compound & space group & system & functional & remark & result & measured \\
\hline
TaCr2 & Fd-3m & -1% uniaxial strain along [111] & PET-OMAD-S (machine-learned potential) & - & energy relative to the unstrained cell 0.434 meV/atom; uniaxial stress, positive in tension -1.064 GPa & - \\
monoclinic Si$_2$SO$_3$ & C2 & - & BLYP & doubtful: it includes the strain energy of another functional's geometry & energy of mixing from SiS2 and SiO2 in the I-42d structure 60.44 meV/atom & - \\
tetragonal SrCuIrGe$_2$ (strontium copper iridium germanide) & I-4m2 & - & PET-OMat-S (machine-learned potential) & - & formation energy -0.4 eV per atom & - \\
BaCu2GeSe4 & I222 & +0.75% biaxial strain in the (001) plane & DFT-HSE06 & - & calculated smallest direct gap 1.297 eV; energy relative to the unstrained cell 0.610 meV/atom; mean in-plane stress, positive in tension 0.491 GPa & unstrained BaCu2GeSe4 (P3121): band gap 1.88 eV (powder) \\
orthorhombic K$_2$AgI$_2$Br & Immm & - & DFT-PBEsol & - & volume 35 Å³ per atom & - \\
tetragonal Ag$_2$CdSnSe$_4$ (silver cadmium tin selenide) & I-42m & - & DFT-HSE06 & - & calculated band gap 0.7 eV & - \\
hexagonal YGaCO & P6$_3$mc & - & MS-B86bl & - & calculated band gap 1.8 eV & - \\
tetragonal MgCu$_2$SiTe$_4$ & I-42m & - & TPSSh & - & calculated band gap 1.4 eV & - \\
rhombohedral MgLa$_2$SnO$_6$ (magnesium lanthanum tin oxide) & R-3 & +2.4% uniaxial strain along [0001] & DFT-PBEsol & without LO-TO splitting & highest zone-center phonon frequency 654 cm⁻¹ & unstrained MgLa2SnO6 (P21/c): highest zone-centre phonon 668.6 cm⁻¹ (powder, Raman) \\
trigonal SrOsIrSe$_6$ (strontium osmium iridium selenide) & P312 & - & PET-OMat-S (machine-learned potential) & doubtful: it relaxed to a cell whose proportions differ from the given one's by over 8% & volume 25 Å³ per atom & - \\
monoclinic I$_3$BrCl$_4$ & Pm & - & r2SCAN+D3(BJ) & - & bulk modulus 9 GPa & - \\
monoclinic Pb$_5$SnS$_2$Te$_4$ & Pm & -3.6% biaxial strain in the (100) plane, other dimensions held & r2SCAN+rVV10 & - & energy relative to the unstrained cell 28.10 meV/atom; mean in-plane stress, positive in tension -4.580 GPa & - \\
SrZnAsH & P3m1 & - & DFT-PBEsol & - & hole mass (harmonic mean over directions) 0.320 m_e; shear modulus (Hill average) 40.28 GPa; Young's modulus (Hill average) 97.61 GPa; elastic constant C11 139.7 GPa; elastic constant C12 42.46 GPa & - \\
rhombohedral InAlO$_3$ (indium aluminum oxide) & R3m & +0.5% uniaxial strain along [11-20] & r2SCAN+rVV10 & - & energy relative to the unstrained cell 0.163 meV/atom; uniaxial stress, positive in tension 1.085 GPa & - \\
tetragonal Ba-Ca-Zn-Au compound BaCaZnAu$_2$ & I-4m2 & - & DFT-r2SCAN & - & formation energy -0.6 eV per atom & - \\
orthorhombic Mn$_2$SnSe$_4$ (manganese tin selenide) & Cmmm & on the lattice of Mn2SnS4 & PBEsol+SOC & - & calculated band gap 0.0 eV & - \\
Zr2Ga & I4/mmm & - & DFT-PBEsol & - & resistivity times mean free path, ρλ (in the basal plane) 9.625 10⁻¹⁶ Ω m²; resistivity times mean free path, ρλ (along c) 16.64 10⁻¹⁶ Ω m² & - \\
Pt2AuCu & P4mm & - & r2SCAN-L & - & formation energy 0.0 eV per atom & - \\
rhombohedral ordered Sn$_{0.25}$Ge$_{0.625}$Si$_{0.125}$ & R3m & - & DFT-r2SCAN & - & formation energy 0.1 eV per atom & - \\
ZnB2O4 & C2/c & - & vdW-DF2 & - & formation energy -2.3 eV per atom & - \\
tetragonal Rb$_2$KTeH & P4/mmm & +2% uniaxial strain along [100] & SevenNet-l3i5 (machine-learned potential) & - & volume 36 Å³ per atom & - \\
Ba2LaRuO6 & P-1 & - & DFT-r2SCAN & not the ground state & calculated band gap 1.0 eV & - \\
tetragonal Mg-Ni-Pt-Pd compound Mg$_6$NiPtPd$_4$ & I4/mmm & +1.6% uniaxial strain along [001], other dimensions held & DFT-PBEsol & - & density of states within about 0.4 eV of the Fermi level 0.299 states/eV per atom; energy relative to the unstrained cell 1.652 meV/atom; uniaxial stress, positive in tension 2.145 GPa & - \\
CuAu-type In$_{0.5}$Ga$_{0.5}$As & - & - & PET-OMAD-S (machine-learned potential) & - & volume 25 Å³ per atom & - \\
trigonal MgBeZnSe$_3$ (magnesium beryllium zinc selenide) & P3m1 & +1.2% shear strain between [1-100] and [0001] & DFT-HSE06 & - & calculated band gap 3.2 eV & - \\
tetragonal ordered In$_{0.25}$Al$_{0.75}$P$_{0.5}$Sb$_{0.5}$ & P-4m2 & - & DFT (LDA) & - & lowest optical phonon at the zone centre (negative if imaginary) 55.60 cm⁻¹ & - \\
orthorhombic InPS$_3$ & Immm & - & vdW-DF3-opt2 & - & volume 23 Å³ per atom & - \\
tetragonal Fe$_2$C (iron carbide) & I4/mcm & - & SOGGA & - & formation energy 0.2 eV per atom & Fe2C (phase not stated): formation enthalpy 20.6 kJ/mol (298 K) \\
ZrPd2Au & I4/mmm & - & r2SCAN+SOC & - & volume 17 Å³ per atom & - \\
Zr3Mn3Co3SiGe2 & Imm2 & - & DFT-r2SCAN & - & density 8.184 g/cm³; mean distance to the nearest neighbour 2.567 Å; lattice constant a 4.225 Å; lattice constant b 12.67 Å; lattice constant c 5.977 Å; mean distance from Ge to its 8 nearest neighbours 2.602 Å & - \\
K2HgSiSe4 & I-42m & -2.4% uniaxial strain along [001] & DFT-r2SCAN & - & lowest optical phonon at the zone centre (negative if imaginary) 32.78 cm⁻¹; mean electronic relative permittivity 5.209; long-wavelength refractive index (mean over directions) 2.282; birefringence (extraordinary less ordinary index) 0.420 & - \\
V3MoN4 & P-6m2 & - & SOGGA11 & - & density of states within about 0.2 eV of the Fermi level 0.345 states/eV per atom & - \\